First-principles data

## MgZn₄O₅ (I4̄)
rigid-ion Morse (force field) results
volume: 12 Å³ per atom

## Mo₃Ru₃P₂ (Pm), at 2 GPa
PBEsol results
density of states within about 0.2 eV of the Fermi level: 0.721 states/eV per atom

## InAlP2 (P3m1), -2% biaxial strain in the (11-20) plane
PBE0@PBE results
theoretical band gap: 2.5 eV
experimental value: Al0.5In0.5P (alloy, F-43m): smallest direct gap = 2.69 eV (film, 5 K)

## SnSb₂S₂Te₂, 2D form, strained -1% along both in-plane axes
revPBE results
remark: doubtful
electron affinity: 4.2 eV

## MnCo₃ (Cmmm)
PBE results
density: 8.482 g/cm³
mean distance to the nearest neighbour: 2.443 Å
lattice constant a: 2.777 Å
lattice constant b: 4.052 Å
lattice constant c: 8.064 Å
mean distance from the Co site to its 8 nearest neighbours: 2.451 Å

## palladium disulfide (PdS₂) (P3̄m1)
LDA results
formation energy: -0.4 eV per atom
experimental value: PdS2 (Pbca): formation enthalpy = -0.275 eV/atom

## Na₂TiMoO₆ (P4/mmm)
WC results
theoretical band gap: 0.0 eV

## rock-salt terbium monoarsenide, biaxially strained by -0.75% in the (001) plane
PBEsol results
density of states at the Fermi level: 2.580 states/eV per atom
mean Fermi velocity: 0.520 10⁵ m/s
spin polarisation near the Fermi level: -94.94 %
largest spin moment on one atom: 5.806 μB
energy relative to the unstrained cell: 1.997 meV/atom
mean in-plane stress, positive in tension: -1.575 GPa
experimental value: unstrained TbAs (Fm-3m): ordered moment = 7.7 μB (powder, for Tb, neutron diffraction)